Computed values

ZnGeTeO₆ (P321), temperature: 300 | Boltzmann equation in r2SCAN | r2SCAN BTE lattice thermal conductivity at room temperature, averaged over x, y and z 7.36 W/(m·K) | κ_lat along the lowest-conductivity axis (T = 300 K, r²SCAN) 6.70 W/(m·K) | lattice thermal conductivity anisotropy ratio κ_max/κ_min at room temperature (BTE, r2SCAN) 1.15 | average relative linewidth ⟨Γ/ω⟩ at room temperature from the r2SCAN phonon Boltzmann equation 1.33 % | fraction of the phonon thermal conductivity carried by interband tunneling at room temperature (r2SCAN BTE) 6.54 %
CaYTa₂O₃N₃ (R3), gap: G0W0, wavelength: 589, thickness: 500 | r2SCAN with independent particles and G0W0's gap | difference in optical absorption threshold between polarizations 0.03 eV | linear absorption coefficient at a wavelength of 589 nm 0.00 per μm | theoretical maximum solar cell efficiency for a film 500 nm thick 1.9 % | independent-particle electronic dielectric constant 6.30 | νd 12.5
KNa₃Ta₄Si₈O₂₈ (P1) | DFT-HSE06 | computed band gap 5.6 eV
MgTe (Fm-3m), temperature: 600, bands: hse06, carriers: electrons, doping: 19 | AMSET without the carriers' screening of phonons (r2SCAN's bands fitted to HSE06's, with spin-orbit coupling) | μe (AMSET, 600 K) 45 cm2/V·s | electron drift mobility along the second-best axis at T = 600 K from AMSET 45 cm2/V·s | Fröhlich scattering fraction for electrons in the impurity-free crystal at 600 K 98 % | intrinsic electron–polar-phonon scattering rate at 600 K 165.7 per ps | electron drift mobility μ computed using AMSET at a carrier density of 10¹⁹ cm⁻³ and 600 K 42 cm2/V·s | electrical conductivity at an electron concentration of 10¹⁹ cm⁻³ and 600 K (AMSET) 67 S/cm
Sr3RuO5 (P4/mbm), (100) surface | DFT-r2SCAN | surface energy 0.9 J/m2
Y5Si3 (P63/mcm) | r2SCAN+rVV10 | cell volume per atom 25 Å3/atom
zinc-blende GaN (F-43m) | the Wannier-Mott model (on r2SCAN's masses and permittivity) (remark: by the Wannier-Mott model) | computed exciton binding energy Eb accounted for in the optical band gap 0.05 eV
ZnGa₄Se₅ (P-3m1) | HSE06+D3 | net magnetic moment μ 0.0 μ_B/atom
Sc₄Rh₇As₆ (Im-3m) | DFT-r2SCAN | ρ_calc 8.31 g/cm^3 | decomposition energy (negative if stable) -21 meV per atom | energy of cohesion 5.24 eV/atom | density of states at the Fermi level 0.40 per eV per atom
GdCuO₂ (R-3m), temperature: 300 | Boltzmann equation in PET-OMat, on a structure that the potential relaxed and DFT didn't | off-diagonal share of the lattice thermal conductivity at room temperature in an MLIP-based BTE calculation 0.86 % | fraction of the scattering of heat-carrying phonons arising from four-phonon (4ph) processes at room temperature in a Boltzmann transport calculation with a machine learning interatomic potential (MLIP) 20.4 % | phonon mean free path at 50% cumulative lattice thermal conductivity at room temperature (BTE, machine-learning potential) 118.0 nm | κ_lat (a axis, 300 K, MLIP-BTE) 12.37 W/(m·K) | κL along b at room temperature (BTE, MLIP) 12.37 W/(m·K) | c-axis lattice thermal conductivity at room temperature from the Boltzmann transport equation with a machine-learned potential 16.86 W/(m·K)
Ni5O8 (C2/m) | r2SCAN+U | K0 170 GPa
ZnGaAlGeN₄ (I-4) | DFT-HSE06 | cell volume per atom 11 Å3/atom
AgAuSiSe₃ (Cc) | strained cells' stresses (r2SCAN+rVV10) | longitudinal modulus used as AMSET input 61 GPa
LiCu₂GaTi₂O₈ (Imm2) | r2SCAN+U | shear modulus G 65 GPa | Young's modulus E 169 GPa
6H-BaRuO₃ | DFT-r2SCAN | ρ_calc 7.07 g/cm^3 | decomposition energy (negative if stable) -27 meV per atom | energy of cohesion 5.42 eV/atom | density of states at the Fermi level 0.24 per eV per atom
ZnSnO₂ (P2₁/c) | DFT-HSE06 | net magnetic moment μ 0.0 μ_B/atom
Ta₂NbB₂ (Cmmm) | r2SCAN, from the Fermi surface | ⟨ħω_p⟩ 4.74 eV
ordered GeSe₀.₅S₀.₅ (Pmc2₁) | r2SCAN+D4 | ρ_calc 4.70 g/cm^3 | decomposition energy (negative if stable) 23 meV per atom
Fe₅RhO₉ (P3c1) | DFT-r2SCAN | maximum local moment m_max 3.74 Bohr magnetons | μ_0M_s 0.00 T | energetic preference for ferromagnetism over the lowest-lying alternative ordering -291 meV per magnetic atom
TlSbS2 (P-1) | DFT-r2SCAN | ρ_calc 5.64 g/cm^3 | decomposition energy (negative if stable) 14 meV per atom | energy of cohesion 3.04 eV/atom; vs experiment: TlSbS2 (weissbergite, P-1): density 5.79 g/cm³
α-Si₃N₄ | DFT-HSE06 | formation enthalpy -1.2 eV/atom; vs experiment: formation enthalpy -828.7 kJ/mol (powder, 298.15 K, fluorine combustion calorimetry)
CdGa₂GeN₄ (I-42m) | r2SCAN+rVV10 | shear modulus G 91 GPa | Young's modulus E 233 GPa
Li16O7 (Fm-3m) | DFT-r2SCAN | K0 72 GPa
W₂Si₃As₃SeS₃ (P-6), (0001) surface plane | r2SCAN+D4 | surface energy 0.1 J/m2